Simulation summary

| formula | space group | case | method | remark | result | observed |
|---|---|---|---|---|---|---|
| Pb2Ge5Si5 | P3m1 | +1.6% biaxial strain in the (0001) plane | PBEsol | - | calculated band gap 0.0 eV | - |
| monoclinic ordered Sn0.75Ge0.25O2 | #3 | +2% uniaxial strain along [010] | HSE06@PBE | - | calculated band gap 2.9 eV | - |
| orthorhombic ordered Ga0.2Al0.8Sb | #44 | -2.25% biaxial strain in the (010) plane, other dimensions held | PBEsol | - | mean in-plane stress, positive in tension -3.184 GPa | - |
| rhombohedral LiAc4HgGe2 | #166 | +1% uniaxial strain along [0001] | rev-vdW-DF2 | - | density of states within about 0.2 eV of the Fermi level 0.984 states/eV per atom | - |
| Cu2ScGaO4 | P-3m1 | - | LDA | - | mean electron mass 0.48 m_e | - |
| cubic Ag3Pt | #221 | - | LAK | - | mean Fermi velocity 9.885 10⁵ m/s | - |
| ilmenite-type MgGeO3 | R-3 | at 2.5 GPa | GLLB-SC | - | mean electron mass 0.42 m_e | - |
| orthorhombic Co3Ni3Cd2N2 | #47 | +4.5% uniaxial strain along [100] | PBEsol | - | density of states within about 0.2 eV of the Fermi level 0.864 states/eV per atom; spin polarisation near the Fermi level -45.43 %; largest spin moment on one atom 1.026 μB; energy relative to the unstrained cell 17.59 meV/atom; uniaxial stress, positive in tension 10.93 GPa | - |
| trigonal W3VS7Se | #156 | - | PBE+D3(BJ) | - | density 7.183 g/cm³; mean distance to the nearest neighbour 2.402 Å; lattice constant a 3.167 Å; lattice constant c 24.11 Å; mean distance from the V site to its 6 nearest neighbours 2.348 Å | - |
| Si-XII | - | - | PET-MAD-S 1.6 (machine-learned potential) | - | volume 18 Å³/atom | Si (Fd-3m): volume 20.02 Å³/atom (diffraction) |
| cubic double perovskite MgSr2TeO6 | - | - | r²SCAN | - | mean electron mass 0.40 m_e | - |
| cubic Ti4PdPt3Sn4 | #215 | +6.75% shear strain between [110] and [001] | PBEsol | - | hole mass (harmonic mean over directions) 0.766 m_e; energy relative to the unstrained cell 18.75 meV/atom; shear stress 4.556 GPa | - |
| beta-Si3N4 | P63/m | +6.75% shear strain between [0001] and [11-20] | GFN1-xTB (tight binding) | - | energy relative to the unstrained cell 11.50 meV/atom; shear stress 4.810 GPa | - |
| tetragonal Pb2ZrTiO6 | #123 | - | LAK | - | calculated smallest direct gap 2.249 eV | - |
| trigonal Li2MnN2 | #164 | -1.5% uniaxial strain along [1-100] | PET-OMat-S (machine-learned potential) | without LO-TO splitting | top optical phonon 678 cm-1 | - |
| hexagonal CoZn | #187 | +2.25% biaxial strain in the (0001) plane, other dimensions held | PBEsol | without LO-TO splitting | top optical phonon 271 cm-1 | - |